| Formula | Symmetry | System | Functional | Result | experiment |
|---|---|---|---|---|---|
| diamond cubic silicon | Fd-3m | - | modified Tersoff (force field) | volume 20 Å³/atom | volume = 20.02 Å³/atom (diffraction) |
| CsHgSb | P63/mmc | - | PBE | formation energy -0.4 eV/atom | - |
| InCu3O2 | Pmma | - | PBE | lattice constant a 7.059 Å; lattice constant b 5.890 Å; lattice constant c 4.687 Å; density 5.751 g/cm³; mean distance to the nearest neighbour 1.959 Å | - |
| CrFeRh4Ge2 | R-3m | - | PBE | calculated band gap 0.0 eV | - |
| copper dialuminide | P-3m1 | - | PET-OMat-S (machine-learned potential) | lowest optical phonon at the zone centre (negative if imaginary) 102.2 cm⁻¹ | - |
| potassium hexafluorobismuthate | P42/mcm | - | PBE | electron effective mass 1.58 m_e | - |
| BaVSe3 | P63/mmc | ferromagnetic order | PBE | density of states within about 0.2 eV of the Fermi level 0.802 states/eV per atom; spin polarisation near the Fermi level 69.75 %; largest spin moment on one atom 1.262 μB | - |
| In3Ga2AlP6 | Cm | - | PET-OMAD-S (machine-learned potential) | formation energy -0.3 eV/atom | - |
| MgAg5Cd4 | P4/mmm | -3% (110) biaxial strain, out-of-plane dimension fixed | PBEsol | density of states within about 0.2 eV of the Fermi level 0.237 states/eV per atom; energy relative to the unstrained cell 25.86 meV/atom; mean in-plane stress, positive in tension -8.134 GPa | - |
| TiPtSi | Pnma | +1.6% biaxial strain in the (001) plane | PBEsol | volume 15 Å³/atom | - |
| CsPbBr2I | Amm2 | +1.5% uniaxial strain parallel to [100] | PET-OMAD-S+D3(BJ) (machine-learned potential) | energy relative to the unstrained cell 1.129 meV/atom; uniaxial stress, positive in tension 0.575 GPa | - |
| Pb4SSe3 | P4/mmm | -1.5% uniaxial strain parallel to [001] | PBEsol | volume 27 Å³/atom | - |